First-principles data

DFT-PBE gives intermetallic TiWMoAl (space group F-43m, no. 216) a unit cell dimension a of 6.314 Å, a ρ of 9.356 g/cm³ and a mean NN distance of 2.734 Å.

DFT-r2SCAN predicts that PbTeO3 (space group P21/m) (+2% uniaxial strain along [010]) has a harmonic average of the effective mass of holes over crystal directions of 2.660 m_0, an elastic strain energy of 1.279 meV per atom and a uniaxial stress (+ tensile, − compressive) of 1.270 GPa.

MACE-MPA-0 (machine-learned potential) gives ordered InP0.6As0.4 (space group I-4m2, no. 119) an average volume per atom of 27.8 Å3/atom.

SevenNet-0 (machine-learned potential) predicts that Ge1 Si10 Sn1 (space group Cm, no. 8) ((001)-plane biaxial strain: +2.4%) has an average volume per atom of 22.2 Å3/atom.

PBE+D3(BJ) gives hafnium tetrachloride (HfCl4) (space group P2/c, no. 13) (-1% axial strain in the [001] direction) an average volume per atom of 26.9 Å3/atom. Experimentally, unstrained HfCl4 (P2/c) has a volume of 27.35 Å³/atom (diffraction).

DFT-PBEsol gives Ta2Cr3NbC6 (space group Pmmm) (-0.75% uniaxial strain along [010]) a maximum distance from Nb to its first-shell neighbors of 2.171 Å and a mean strain normal to the load axis of 0.102 %.

DFT-PBEsol predicts that hexagonal Gd2O3 (space group P-3m1) has an average volume per atom of 13.9 Å3/atom. Experiment gives Gd2O3 (Ia-3) a volume of 15.70 Å³/atom (diffraction).

PET-OMat-S (machine-learned potential) gives intermetallic PtCuGa6 (space group P-6m2, no. 187) a lowest zone-centre optic mode frequency (negative when imaginary) of -48.07 cm-1.